Computed values

Q: What does GGA-PBEsol give for hexagonal Ag9 Ni1 (P-6m2)?
A: The E_form is 0.08 eV/atom.

Q: What does DFT-LDA give for SrCa6Si (P4/mmm)?
A: The volume per atom is 32.3 Å³ per atom.

Q: What does GGA-PBEsol give for YSc2AlN4 (I4/mmm) (+3% uniaxial strain along [100])?
A: The volume per atom is 11.7 Å³ per atom.

Q: What does DFT-LDA give for monoclinic Sn1 Te4 W1 (P2/m) (at a pressure of 4 GPa)?
A: The near-Fermi-level density of states (DOS, window half-width ≈ 0.2 eV) is 0.538 states/eV per atom.

Q: What does GGA-PBEsol give for PtSTe (F-43m)?
A: The Poisson's ratio (Hill) is 0.293, the longitudinal sound speed in the polycrystalline material is 3.088 km s⁻¹, the polycrystalline transverse sound velocity is 1.670 km s⁻¹ and the θD^el is 190.5 K.

Task: estimate the r²SCAN result for K2NiF4-type distrontium titanate (at a pressure of 8 GPa).
Answer: reciprocal of the direction-averaged inverse hole effective mass 1.457 m_0

Q: What does r²SCAN give for tetragonal Si2 Th3 (P4/mbm) ((100) plane strained biaxially by +2%, remaining dimensions unchanged) (remark: without LO-TO splitting)?
A: The highest-frequency Γ mode without LO–TO splitting is 298 cm^-1.

Task: estimate the PET-OMat-S (machine-learned potential) result for hexagonal chromium monoselenide (P6_3mc).
Answer: volume per atom 24.6 Å³ per atom
In experiments on CrSe (P63/mmc), the volume is 17.69 Å³/atom (diffraction).

Task: estimate the CHGNet 0.3.0 (machine-learned potential) result for tetragonal Ge2 S1 Te1 (P4/mmm).
Answer: volume per atom 24.0 Å³ per atom

Task: estimate the r²SCAN result for TaNbO4 (Cmmm).
Answer: maximum first-shell bond length around niobium 2.088 angstrom

Task: estimate the GGA-PBEsol result for W6CoCu (Pm-3).
Answer: magnetization M 0.15 μB/atom

Q: What does rigid-ion Morse (force field) give for monoclinic Ge2 O8 Si1 Zr1 (C2) (+1.5% isotropic strain within the (001) plane)?
A: The volume per atom is 20.2 Å³ per atom.

Task: estimate the GFN1-xTB (tight binding) result for a nanosheet of Pt1 Se4 Zr1.
Answer: computed energy gap 0.15 eV

Task: estimate the GGA-PBE result for orthorhombic O6 Sn1 Sr2 Ti1 (Pmm2) (remark: doubtful).
Answer: reciprocal of the direction-averaged inverse hole effective mass 1.129 m_0

Q: What does GGA-PBE give for rock-salt vanadium(III) nitride (Fm-3m)?
A: The near-Fermi-level density of states (DOS, window half-width ≈ 0.2 eV) is 0.810 states/eV per atom.

Q: What does WC give for cubic Ca1 K1 O6 Ta1 Zr1 (F-43m)?
A: The computed energy gap is 2.73 eV.